Computed values

Compound  Symmetry  Case  Method  Result  experiment
cubic perovskite BZO  -  Cs-on-Ba substitution (Cs_Ba), 1 in 8  r²SCAN+SOC  theoretical largest gap near E_F 3.762 eV; theoretical gap between the highest occupied and lowest unoccupied levels 0.000 eV  undoped BaZrO3 (Pm-3m): band gap 5.02 eV (powder, diffuse reflectance)
YAlGe  I4/mmm  neutral Al vacancy, 30-atom cell, from the pure elements  PET-OMAD-S (machine-learned potential)  E_f 0.9 eV  -
Nb3Se  Pm-3n  -  r2SCAN  mean atomic volume 17 A^3/atom  -
LiNa2PSe4  I-4  (100) face, 3.6 Å film  HISS  ionization potential 6.4 eV  -